According to DFT-r2SCAN, Ba3ZnTa2O9 (P-3m1) has an incompressibility of 152 GPa.

According to r2SCAN+rVV10, Fm-3m PtSn2(111) on I-42m Ag2BaGeS4(100) has a shortest interatomic distance across the interface of 2.53 angstrom and an interface dipole (ID) of -0.537 eV.

According to r2SCAN+rVV10, Tb(0001) on top of ZnO(10-10) (remark: this method failed a lab check: work of separation) has a separation work of 2.89 J/m^2.

At the DFT-r2SCAN level, TiW on amorphous Al2O3 (remark: a learned potential made the glass) shows a vacuum work function of the separated metal slab of 3.51 eV and an unrelaxed W$_{sep}$ of 3.39 J/m^2.

At the r2SCAN+rVV10 level, BeO(10-10) on top of monoclinic BiVO$_{4}$(11-1) shows a separation work of 0.617 J/m^2, a shortest interatomic distance across the interface of 1.68 angstrom and an interface dipole (ID) of 0.895 eV.

According to r2SCAN+rVV10 with HSE06 band edges, TaB$_{2}$(10-11)/RuAl$_{2}$(111) (remark: this method failed a lab check: a barrier's change between two metals on one substrate) has an n-type Schottky barrier of 0.892 eV and a p-type Schottky barrier of -0.298 eV.

At the r2SCAN+rVV10 with HSE06 band edges level, Cmc21 Cs2S3(010) on P2/c InTaO4(110) shows a VBM of Cs$_{2}$S$_{3}$ relative to InTaO$_{4}$ of 3.17 eV and a CBM of Cs$_{2}$S$_{3}$ relative to InTaO$_{4}$ of 0.225 eV.

According to DFT-r2SCAN, a (0001)-oriented rhombohedral Y$_{2}$MgNi$_{16}$ surface (R3m) has a specific surface energy of 2.0 J/m^2.

At the r2SCAN+rVV10 level, ZrB$_{2}$(11-20) on top of Lu$_{2}$WO$_{6}$(100) shows a shortest interatomic distance across the interface of 1.51 angstrom and an interface dipole (ID) of 0.301 eV.

According to DFT-r2SCAN, Gd on AlGaSb2(001) has an interfacial energy γ of -2.37 J/m^2.

At the r2SCAN+rVV10 with HSE06 band edges level, CuGaS$_{2}$(110) on Mg$_{3}$Nb$_{6}$O$_{11}$(11-20) shows a VBM of CuGaS$_{2}$ relative to Mg$_{3}$Nb$_{6}$O$_{11}$ of -0.340 eV and a CBM of CuGaS$_{2}$ relative to Mg$_{3}$Nb$_{6}$O$_{11}$ of 0.663 eV.

According to r2SCAN+rVV10, Fm-3m PtSn2(110) on I4/m Ti5Te4(100) has a separation work of 0.419 J/m^2, a shortest interatomic distance across the interface of 2.75 angstrom and a Φ(PtSn$_{2}$) − Φ(Ti$_{5}$Te$_{4}$) of 0.646 eV.

According to r2SCAN+rVV10, AuSn$_{4}$(010) on top of AgInTe$_{2}$(001) has a shortest interatomic distance across the interface of 2.64 angstrom and an interface dipole (ID) of -1.13 eV.

According to DFT-r2SCAN, tetragonal CrSi$_{2}$ (I4/mmm) has a shear modulus of 191 GPa and an E-modulus of 442 GPa. In the lab, CrSi2 (P6222) shows a shear modulus of 153.3 GPa (single crystal) and a Young's modulus of 347 GPa.

According to r2SCAN+rVV10, bilayer TaIrTe4 has a normal stiffness of 54.6 GPa/nm, a shear-mode force constant per unit area of 19.8 GPa/nm and a gap between the layers' outermost nuclei of 2.78 angstrom.

At the HSE06 with r2SCAN's spin-orbit shift level, the 2D heterostructure BN/SnS shows a calculated band gap E$_{g}$ of SnS of 2.13 eV and a calculated band gap E$_{g}$ of BN of 5.65 eV.

At the r2SCAN+rVV10 level, Fm-3m TbTe(100) on Fm-3m MnO(100) shows a shortest interatomic distance across the interface of 2.38 angstrom and an interface dipole (ID) of 1.11 eV.

According to r2SCAN+rVV10 with HSE06 band edges, Cmcm NbB(001) on I41/amd HfSiO4(101) (remark: this method failed a lab check: a barrier's change between two metals on one substrate) has an n-type Schottky barrier of 3.20 eV and a p-type Schottky barrier of 4.09 eV.

At the DFT-r2SCAN level, Ni7Ir (Fm-3m) shows a crystallographic density D$_{x}$ of 11.22 g/cm³, an energy relative to competing phases of 16 meV per atom, an atomisation energy per atom of 4.95 eV per atom and a total density of states (TDOS) at E$_{F}$ of 1.27 per eV per atom.

According to r2SCAN+rVV10, Hf$_{3}$Al$_{3}$C$_{5}$(0001) on top of ε-GaSe(0001) (remark: this method failed a lab check: work of separation) has a separation work of 0.833 J/m^2.

According to r2SCAN+rVV10, P42/nmc ZrO2(100) on I-42d CuAlS2(110) has a separation work of 1.76 J/m^2, a shortest interatomic distance across the interface of 1.83 angstrom and an interface dipole (ID) of -2.94 eV.

At the DFT-r2SCAN level, orthorhombic Ti$_{3}$SnO$_{8}$ (Cmmm) shows an incompressibility of 228 GPa.

According to r2SCAN+rVV10, P-3m1 PtSe2(0001) on P63/mmc Be(0001) has a separation work of 0.452 J/m^2, a shortest interatomic distance across the interface of 2.31 angstrom and a Φ(PtSe$_{2}$) − Φ(Be) of -0.485 eV.

At the r2SCAN+rVV10 level, Ag$_{2}$SiO$_{3}$(010) on top of Ca$_{2}$Si(100) shows a separation work of 2.98 J/m^2, a shortest interatomic distance across the interface of 2.19 angstrom and an interface dipole (ID) of 3.04 eV.

According to r2SCAN+rVV10 with HSE06 band edges, ZnO(10-10) on TbVO$_{4}$(110) (remark: 4f levels left out) has a VBM of ZnO relative to TbVO$_{4}$ of 0.879 eV and a CBM of ZnO relative to TbVO$_{4}$ of -1.05 eV.

According to r2SCAN+rVV10, P63/mmc Ti(0001) on Fm-3m TbAs(100) has a separation work of 2.45 J/m^2, a shortest interatomic distance across the interface of 2.49 angstrom and a Φ(Ti) − Φ(TbAs) of 0.712 eV.

According to r2SCAN with HSE06 band edges, an IrO$_{2}$ contact to InAlP$_{2}$(110) (remark: this method failed a lab check: a barrier's change between two contacts on one III–V crystal; this method failed a lab check: a barrier's change between two nitrides or other such compounds on Si or Ge) has an n-type Schottky barrier of 1.75 eV and a p-type Schottky barrier of 0.486 eV.

At the r2SCAN+rVV10 level, MgTa$_{2}$O$_{6}$(101) on top of InTaO$_{4}$(010) shows a separation work of 1.12 J/m^2, a shortest interatomic distance across the interface of 1.99 angstrom and an interface dipole (ID) of -0.543 eV.

At the r2SCAN+rVV10 level, Pna21 MgSiN2(010) on I4/mmm Li2CN2(101) shows a separation work of 1.12 J/m^2, a shortest interatomic distance across the interface of 1.87 angstrom and an interface dipole (ID) of 1.21 eV.

According to r2SCAN+rVV10 with HSE06 band edges, Fm-3m Rb2O(100) on P63/mmc MoSe2(0001), fit 2 has a VBM of Rb$_{2}$O relative to MoSe$_{2}$ of 0.332 eV and a CBM of Rb$_{2}$O relative to MoSe$_{2}$ of 1.68 eV.

At the r2SCAN+rVV10 level, LuIr$_{2}$(111) on top of MgF$_{2}$(101) shows a shortest interatomic distance across the interface of 2.10 angstrom and an interface dipole (ID) of -0.132 eV.

According to r2SCAN+rVV10, RbAgO(100) on top of AgGaS$_{2}$(103) has a separation work of 0.973 J/m^2, a shortest interatomic distance across the interface of 1.81 angstrom and an interface dipole (ID) of -2.98 eV.